Benchmark for Na4OI2 (I4/mmm)

Volume. Calculations give 24.52 Å³/atom with r2SCAN, 24.62 Å³/atom with rev-vdW-DF2, 23.94 Å³/atom with r2SCAN+rVV10, 24.35 Å³/atom with PBEsol, 24.83 Å³/atom with HSE06, 25.75 Å³/atom with MACE-MPA-0 (machine-learned potential), 26.17 Å³/atom with MS-PBEl, 25.36 Å³/atom with AM05, 24.24 Å³/atom with r2SCAN+D4, 25.5 Å³/atom with SevenNet-l3i5 (machine-learned potential), 24.37 Å³/atom with PET-OMAD-S (machine-learned potential) and 25.54 Å³/atom with PBE. In the lab it is 24.67 Å³/atom (diffraction).